crystal	space group	system	method	calculated direct band gap [eV]	measured
hexagonal BiTeCl (bismuth tellurochloride)	P6_3mc, #186	+1.5% uniaxial strain along [0001], other dimensions held	DFT (LDA)	1.195	BiTeCl (P63mc): band gap = 0.77 eV (an absorption edge that doping may raise slightly, at 5 K, by infrared transmission, on thin flakes)
rhombohedral ordered AlAs0.75Sb0.25	R3m, #160	at 8 GPa	GW (G0W0@PBE)	1.938	-
SrTi2GeO6	P4/mmm	at 2 GPa	HSEsol	3.631	-
tetragonal ordered Cd0.25Zn0.75O	P-4m2, #115	-	GW (G0W0@PBEsol)	1.023	Cd0.25Zn0.75O (alloy, P63mc): band gap = 2.46 eV (film, near-band-edge luminescence)
defect chalcopyrite CdAl2Te4	-	-	RPBE+D3	1.994	-
rhombohedral Cd1 Ge1 Mg1 O6 Sn1	R3, #146	-1.5% biaxial strain in the (0001) plane	optB88-vdW	1.857	-
trigonal Al2 Ga1 In1 P4	P3m1, #156	-	DFT-HSE06	1.965	-
rhombohedral Ga1 O3 Sc1	R3, #146	on the lattice of GaAlO3	DFT (LDA)	4.878	-
trigonal ordered MoSe1.5Te0.5	P3m1, #156	+2.4% biaxial strain in the (0001) plane	DFT (LDA)	0.885	MoSe1.5Te0.5 (alloy, P63/mmc): optical gap = 1.42 eV (1 layer, photoluminescence peak)
monoclinic Al2 Ba1 O6 Zr1	P2_1/m, #11	on the lattice of BaAl2TiO6	DFT-PBE	2.775	-
rhombohedral H1 O3 Ta1	R-3, #148	-	HSE06@PBE	4.711	-
CoNbO2S2	Pm	at 8 GPa	DFT-PBE	0.568	-